Calculated properties

Nb3Sb (Pm-3n) by DFT (r2SCAN) (remark: doubtful) => electrical resistivity at 300 K 73.1 uOhm cm [lab value: resistivity = 72 μΩ cm (single crystal, 300 K, four-probe ac)]